- tetragonal Bi$_2$InO$_6$ in P4$_2$/mnm: r2SCAN magnetic moment 0.00 μB/atom
- tetragonal RaAg$_2$Hg$_2$S$_4$ in P4/nbm: HSE06 theoretical band gap 2.52 eV
- IrSeBr in P-3: r2SCAN+D4 formation energy -0.34 eV/atom
- tetragonal BaFeSi$_2$O$_6$ in I4/m: r2SCAN+U theoretical band gap 3.68 eV
- rock-salt LuTe in Fm-3m: PBE formation energy -1.04 eV/atom
- Cs3Co2Fe2O8 in P1: r2SCAN+U volume 19.0 Å³/atom
- LiFePdF6 in R3: r2SCAN density 4.24 g/cm³, energy above competing phases 26 meV/atom, cohesive energy 4.06 eV/atom
- tetragonal NdPtSi in I4$_1$md: PBE (remark: 4f moments left out) magnetic moment 0.00 μB/atom
- triclinic SrFe$_2$O$_4$ in P$\bar{1}$: r2SCAN+U formation energy -2.11 eV/atom
- monoclinic Ag$_2$RuNbO$_6$ in C2, double counting: following, kelvin: 600: PBEsol+DMFT at 600 K, paramagnetic paramagnet's gap by DMFT 0.7 eV, paramagnet's largest lasting local moment along one axis by DMFT 2.3 μB, largest instantaneous local moment along one axis by DMFT 2.66 μB
- orthorhombic Li$_3$CrO$_4$ in Pmn2$_1$: r2SCAN density 2.74 g/cm³, energy above competing phases -41 meV/atom, cohesive energy 4.65 eV/atom
- monoclinic Ca$_2$MnSbO$_6$ in P2$_1$/m: r2SCAN density 4.99 g/cm³, energy above competing phases 16 meV/atom
- tetragonal LaIrPtSi$_2$ in I4mm: r2SCAN formation energy -1.04 eV/atom
- GdPaAs2 in P4/mmm: r2SCAN volume 24.6 Å³/atom
- spinel MnCr$_2$S$_4$ in Fd$\bar{3}$m: HSE06 volume 18.7 Å³/atom [lab value: volume = 18.45 Å³/atom (diffraction)]
- hexagonal DyHTe in P$\bar{6}$m2: PBE volume 19.5 Å³/atom
- rhombohedral TlVF$_6$ in R$\bar{3}$m: HSE06 theoretical least direct gap 2.79 eV
- tetragonal Mn$_2$PtGa: r2SCAN magnetic moment 0.03 μB/atom
- rhombohedral Rb$_6$AsI$_3$ in R$\bar{3}$c: r2SCAN+rVV10 formation energy -1.12 eV/atom
- tetragonal ZnFe$_4$N$_5$ in I$\bar{4}$: r2SCAN volume 10.9 Å³/atom
- monoclinic CuPtSbSe$_3$ in P2$_1$: r2SCAN magnetic moment 0.00 μB/atom
- hexagonal Ca$_4$OI$_6$ in P6$_3$mc: r2SCAN+rVV10 density 4.54 g/cm³, energy above competing phases 58 meV/atom, cohesive energy 3.91 eV/atom
- triclinic VS$_2$Br$_2$ in P$\bar{1}$: r2SCAN+rVV10 largest atomic moment 1.07 μB, magnetisation 0.00 T, lead of parallel spins over the best other order -122 meV per magnetic atom
- AgMnF6 in P-1: PBE largest atomic moment 2.20 μB, magnetisation 0.21 T, lead of parallel spins over the best other order 90 meV per magnetic atom
- monoclinic NaSbO$_2$(OH)$_2$ in P2$_1$/c: r2SCAN+rVV10 bulk modulus 90 GPa
- monoclinic ordered K$_{0.2}$Li$_{0.8}$Br in P2$_1$: r2SCAN density 2.73 g/cm³, energy above competing phases 26 meV/atom, cohesive energy 3.15 eV/atom
- rhombohedral ordered NiAs$_{0.75}$P$_{1.25}$ in R3: PBEsol magnetic moment 0.00 μB/atom
- cubic CaCo$_2$O$_4$ in Fd$\bar{3}$m: r2SCAN+U shear modulus 39 GPa, Young's modulus 109 GPa
- double perovskite La$_2$NiMnO$_6$ in P2$_1$/c: HSE06 theoretical least direct gap 3.56 eV, density 6.99 g/cm³
- fergusonite LuNbO4 in C2/c: r2SCAN theoretical band gap 4.07 eV
- monoclinic ReNF in P2$_1$/c: PBE magnetic moment 0.00 μB/atom
- LaCrO3 in Pnma, transition: Néel: r2SCAN+U fit to orders, Monte Carlo Néel temperature by the fit to orders 171 K [lab value: Néel temperature = 290 K (roughly, from the magnetisation, on a polycrystal)]